Computed values

MS-B86bl run on MgZn3S3Te (P3m1) finished: harmonic mean of the directional hole effective masses = 0.311 m₀
PBEsol+DMFT run on RhBaSO6 (P312, trigonal) finished: calculated electronic band gap = 0.3 eV
DFT-PBEsol run on Ge6SSe3Te2 (P3m1, trigonal), +3% (0001) biaxial strain finished: energy relative to the unstrained structure = 12.93 meV atom⁻¹, mean in-plane stress (negative in compression) = 3.055 GPa
MACE-MPA-0 (machine-learned potential) run on PdCoGe2Si2 (R-3m, rhombohedral) (remark: without LO-TO splitting) finished: highest Γ-point phonon frequency = 274 cm⁻¹
DFT (r2SCAN) run on RuWV6 (P4/mmm, tetragonal) finished: D(E) averaged from about 0.2 eV below to about 0.2 eV above EF = 0.981 states/eV per atom
optB88-vdW run on FeCuCaGe2 (I-4m2, tetragonal), -1.2% (001) biaxial strain (remark: not the ground state) finished: magnetic moment per atom = 0.4 μ_B/atom
GW (G₀W₀@PBE) run on Ga4Si3GeO14 (R-3m) finished: calculated electronic band gap = 3.5 eV
rSCAN run on LiBSe2 (I-42d, tetragonal), uniaxial strain ε = -1% along [001] finished: effective mass of electrons = 0.41 m₀
PET-MAD-S 1.6 (machine-learned potential) run on Ni4HfS4 (I-42m, tetragonal), +1% biaxial strain in (110), no Poisson relaxation finished: energy relative to the unstrained structure = 2.459 meV atom⁻¹, mean in-plane stress (negative in compression) = 2.378 GPa
DFT-PBEsol run on IrGe (Pnma, orthorhombic) finished: mean atomic volume = 15 Å³/atom [experiment: volume 15.37 Å³/atom (diffraction)]
DFT-PBEsol run on IrY6O12 (R-3, rhombohedral), uniaxial strain ε = +3% along [0001] finished: magnetic moment per atom = 0.2 μ_B/atom
r²SCAN+D3(BJ) run on VMo3SSe7 (Pm) finished: a-axis lattice constant = 5.698 angstrom, b = 3.287 angstrom, c lattice constant = 12.79 angstrom, mass per unit volume = 6.405 g/cm3, mean NN distance = 2.472 angstrom, interaxial angle β in the conventional cell = 90.28 °
DFT-PBEsol run on MoZrTi2O8 (P422) finished: D(E) averaged from about 0.4 eV below to about 0.4 eV above EF = 0.238 states/eV per atom, spin polarization near the Fermi level = 43.14 %, largest atomic spin magnetic moment = 1.509 Bohr magnetons
DFT-PBEsol run on Mn4Co8ZnIn3 (Pm-3m), +1% biaxial strain in the (110) plane finished: magnetic moment per atom = 1.0 μ_B/atom
PBEsol+DMFT run on Co2AgNi5 (P2), +1.5% biaxial strain in the (001) plane, other dimensions held finished: largest screened d-shell local moment in the paramagnetic phase = 1.433 Bohr magnetons, largest instantaneous d-shell magnetic moment = 1.808 Bohr magnetons, quasiparticle mass renormalization = 3.359
WC run on Hf2OCl5 (I4/mmm, tetragonal) finished: heat of formation = -2.2 eV per atom
WC run on In6P3AsSb2 (P3m1, trigonal) (remark: doubtful: it includes the strain energy of another functional's geometry) finished: heat of formation = -0.1 eV per atom
hybrid DFT (HSE06) run on Mg2ZnS3 (P3m1, trigonal) finished: heat of formation = -1.3 eV per atom
PET-OMat-S (machine-learned potential) run on CuCo3VTa (R3m, rhombohedral) finished: heat of formation = 0.0 eV per atom
hybrid DFT (HSE06) run on PbIn2Cl2Br2 (C2/m, monoclinic), -2.4% (001) biaxial strain finished: calculated electronic band gap = 2.3 eV
MS1 run on carbon disulphide (Cmce, orthorhombic), at 0.5 GPa finished: calculated electronic band gap = 3.4 eV
RPA@r²SCAN run on SnAu2 (Fm-3m, cubic) finished: heat of formation = 0.1 eV per atom
HSE06+D3 run on tin tetrafluoride (C2/c, monoclinic), at 1 GPa (remark: without LO-TO splitting) finished: highest Γ-point phonon frequency = 558 cm⁻¹
DFT-PBEsol run on Ga4AgPd3Ca2 (P-4m2, tetragonal) finished: D(E) averaged from about 0.2 eV below to about 0.2 eV above EF = 0.496 states/eV per atom
hybrid DFT (HSE06) run on PbSnTeSe (Pmm2), -1% uniaxial strain along [100] finished: calculated electronic band gap = 0.3 eV
DFT (LDA) run on Sn4AuAgLa2 (Amm2, orthorhombic) (remark: doubtful: it includes the strain energy of another functional's geometry) finished: heat of formation = -0.6 eV per atom
PBEsol+DMFT run on Al4Rh2Mn (R-3m, rhombohedral), constrained to the MnCo2Al4 lattice finished: largest screened d-shell local moment in the paramagnetic phase = 2.675 Bohr magnetons, largest instantaneous d-shell magnetic moment = 2.991 Bohr magnetons
rSCAN run on AlKMg2Te4 (I-42m, tetragonal) (remark: doubtful) finished: harmonic mean of the directional hole effective masses = 1.746 m₀
hybrid DFT (HSE06) run on Nb6AlPb (Pm-3) (remark: doubtful: it includes the strain energy of another functional's geometry) finished: heat of formation = -0.1 eV per atom
vdW-DF-C09 run on Sr2GeO4 (I4/mmm) finished: mean atomic volume = 13 Å³/atom
DFT (r2SCAN) run on AlNi6Co5 (Immm, orthorhombic) finished: mean atomic volume = 11 Å³/atom
DFT-PBEsol run on Al2CrTa3C2 (P3m1, trigonal) finished: lowest optical-branch frequency at the BZ center (negative for an imaginary mode) = 69.62 cm⁻¹